DFT results

Calculations on a neutral Al-on-As antisite (site 1 of 5) in Ga5Al2As5Sb2 in P1 (28-atom cell) with r²SCAN yield an average outward breathing displacement of the defect's nearest neighbours of 0.016 Å and a maximum host-atom displacement Δr_max of 0.111 Å.
Calculations on Au incorporated on the Ag sublattice (Au_{Ag}) (next to 10 Ag and 2 Pd) in intermetallic Pd2Ag7 in P-31m, #162 (on 1 of 21 sublattice sites) with AM05 (remark: doubtful) yield a density of electronic states g(E) within roughly 0.4 eV on either side of the Fermi level of 0.359 states/eV per atom.
With HSE06, we obtain for the (100) surface of In4GaAs2Sb3 in I-4m2 (8.9 Å film) a calculated lowest direct bandgap of 1.029 eV.
Calculations on GaAl2As2Sb in Imm2, #44 with PBEsol yield a Hill-averaged shear modulus GH of 36.36 GPa, a VRH-averaged elastic modulus E of 91.86 GPa, a Hill-averaged Poisson ratio of 0.263, an empirically estimated Vickers hardness of 5.491 GPa and a vL (polycrystal) of 5.060 km/s.
With PBEsol, we obtain for intermetallic TaRuFeAl in F-43m, #216 a calculated highest occupied to lowest unoccupied eigenvalue gap of 0.156 eV.
With r²SCAN, we obtain for a neutral Ga vacancy (V_{Ga}) (site 1 of 2) in ordered In0.25Ga0.5Al0.25As in Pmm2, #25 (pure-element reservoirs, 32-atom supercell) an energy of formation of 3.8 eV.
Calculations on a (010)-oriented slab of intermetallic VRh5 (thickness ≈ 11 Å, Ru substituted for the outermost Rh) with HSE06 yield a density of electronic states g(E) within roughly 0.2 eV on either side of the Fermi level of 0.776 states/eV per atom.
With SevenNet-l3i5 (machine-learned potential), we obtain for the cesium thallium manganese chloride Cs2TlMnCl6 in Fm-3m, #225 (remark: without LO-TO splitting) a highest optical phonon frequency at Γ of 262 1/cm.
With TPSS, we obtain for Al2BP2As in P3m1, #156 (remark: doubtful: it includes the strain energy of another functional's geometry) an E_form of -0.3 eV per atom.
Calculations on a neutral C vacancy (V_{C}) (next to 4 Si) in ordered Ge2.5Si4.5C in Pm, #6 (pure-element reservoirs, 32-atom supercell) with SOGGA11 (remark: doubtful: it includes the strain energy of another functional's geometry) yield an energy of formation of 0.5 eV.
With PBEsol, we obtain for the (11-20) face of rubidium ruthenium fluoride RbRuF6 in R-3m, #166 (film 3.9 angstroms in thickness) a magnetization M of 0.4 Bohr magnetons per atom.
With r²SCAN, we obtain for P incorporated on the C sublattice (P_{C}) (site 1 of 2) in ordered Ge0.5Si5.5C in R3m, #160 (on 1 of 6 sublattice sites) a lattice parameter a of 3.689 Å, a lattice parameter c of 63.41 Å, an average distance from the dopant site to its nearest neighbor of 2.244 Å and a relative variation of the volume per atom of 1.998 %.
Calculations on tetragonal TaNi3 with PBEsol yield an atomic volume of 12 Å^3/atom. Experiment gives it a volume of 12.26 Å³/atom (diffraction).
With PBEsol, we obtain for Ga2SSeTe in Cc, #9 an atomic volume of 26 Å^3/atom.
With PBEsol, we obtain for the (110) surface of CmO2 in Fm-3m (9.5 Å film) a surface energy σ of 1.2 J/m^2.
With PBEsol+DMFT, we obtain for a neutral O interstitial (O_{i}) in intermetallic FePd2Cu in P4/mmm, #123 (supercell size: 32 atoms) a max. long-lived d moment (PM state) of 2.797 Bohr magnetons and a maximum equal-time d-shell moment of 2.935 Bohr magnetons.
Calculations on In incorporated on the Tl sublattice (In_{Tl}) in intermetallic Li5Tl2 in R-3m, #166 (on 1 of 8 sublattice sites) with r²SCAN+rVV10 yield a density of electronic states g(E) within roughly 0.4 eV on either side of the Fermi level of 0.334 states/eV per atom.
With r²SCAN+D3(BJ), we obtain for CuGeO3 in P21/c an atomic volume of 10 Å^3/atom. Measurements on CuGeO3 (Pmma) find a volume of 11.95 Å³/atom (diffraction).
With HSE06+D3, we obtain for Ga9TeSe5S3 in P3 (far pair) a calculated largest gap near EF of 1.757 eV and a calculated highest occupied to lowest unoccupied eigenvalue gap of 1.757 eV.
With r²SCAN, we obtain for a neutral Zn vacancy (V_{Zn}) in zinc bismuth indium sulfide ZnBiInS4 in Imma, #74 (supercell size: 28 atoms) an average outward breathing displacement of the defect's nearest neighbours of 0.075 Å and a maximum host-atom displacement Δr_max of 0.093 Å.
With r²SCAN+D3(BJ)-ATM, we obtain for a neutral In vacancy (V_{In}) (site 4 of 6) in In6AlP2As5 in Cm, #8 (pure-element reservoirs, 42-atom supercell) an energy of formation of 4.5 eV.
Calculations on the (100) SnSi2Ge3 surface in C2/m, #12 (H-terminated 17.2 Å slab) with LDA (remark: doubtful: it includes the strain energy of another functional's geometry) yield a γ (relative to bulk and molecular H2) of 0.190 J/m^2.
Calculations on Sr incorporated on the Y sublattice (Sr_{Y}) (next to 7 Pd) in intermetallic Y4Pd3Cu in Pmm2, #25 (on 1 of 16 sublattice sites) with HSE06 yield a density of electronic states g(E) within roughly 0.4 eV on either side of the Fermi level of 0.544 states/eV per atom.
With EAM (force field), we obtain for intermetallic ZrFeNi3Pd in R3m, #160 an atomic volume of 13 Å^3/atom.
With PBEsol, we obtain for a neutral Cu vacancy (V_{Cu}) (site 2 of 6) in ordered Mg0.75Zn0.25Cu2 in Cm, #8 (supercell size: 36 atoms) a density of electronic states g(E) within roughly 0.4 eV on either side of the Fermi level of 0.356 states/eV per atom.
With HSEsol, we obtain for a neutral Ag vacancy (V_{Ag}) (11-fold site) in silver indium fluoride Ag5InF8 in I-4, #82 (supercell size: 28 atoms) (remark: doubtful) a calculated largest gap near EF of 1.167 eV.
With r²SCAN, we obtain for the (110) surface of AgCu4Zn5 in P4/mmm (4.0 Å film) a mean nearest-neighbor separation of 2.496 Å, a film thickness (nucleus to nucleus) of 2.573 Å and a shortest nearest-neighbor distance of 2.461 Å.
Calculations on the (001) Cs2IrOCl5 surface in Cmcm, #63 (film 17.3 angstroms in thickness) with HSE06 yield a largest on-site spin moment of 0.874 Bohr magnetons.
Calculations on a neutral Mg-on-Rh antisite (Mg_{Rh}) (next to 4 In and 4 Mg) in intermetallic Mg2Rh3In in Cmmm, #65 (supercell size: 54 atoms) with r²SCAN yield an average outward breathing displacement of the defect's nearest neighbours of 0.113 Å and a maximum host-atom displacement Δr_max of 0.128 Å.
With r²SCAN, we obtain for RbNbAsO5Cl in P4/nmm an atomic volume of 19 Å^3/atom.
With BEEF-vdW, we obtain for the (010) Mn surface in Cmcm, #63 (film 13.7 angstroms in thickness) a density of electronic states g(E) within roughly 0.2 eV on either side of the Fermi level of 1.427 states/eV per atom.
Calculations on intermetallic Hf5Fe4Cu in P4/mmm, #123 with SG4 yield a density of electronic states g(E) within roughly 0.2 eV on either side of the Fermi level of 0.499 states/eV per atom.